AM05 gives Cu3In2AlO6 in C2/m, #12 a Hill shear modulus of 41.69 GPa, a Young's modulus (Voigt–Reuss–Hill average) of 113.7 GPa, a Poisson's ratio (Hill) of 0.364, an aggregate compressional wave velocity VP of 5.712 km/s and a transverse wave speed cT in a polycrystalline solid of 2.643 km/s.
SevenNet-0 (machine-learned potential) gives Sn2BiTaO6 in R-3 (remark: without LO-TO splitting) a highest-frequency Γ mode without LO–TO splitting of 654 1/cm.
Experiment gives NiAl (Pm-3m) a shear modulus of 71.5 GPa (B2, 298 K), a Young's modulus of 206 GPa (B2), a C11 of 211.5 GPa (B2) and a C12 of 135.4 GPa (single crystal). PBE predicts that β-nickel monoaluminide has a DOS within ~0.2 eV of EF of 0.423 states/eV per atom, a mean carrier speed at the Fermi energy of 6.948 10⁵ m/s, a Hill shear modulus of 72.20 GPa, a Young's modulus (Voigt–Reuss–Hill average) of 188.3 GPa, an elastic stiffness coefficient c11 of 206.0 GPa and an elastic stiffness coefficient c12 of 137.1 GPa.
In the lab, TeO2 (P41212) shows a volume of 14.66 Å³/atom (diffraction). PBEsol predicts that α-TeO2 in P41212 has an atomic volume of 14.4 A^3/atom.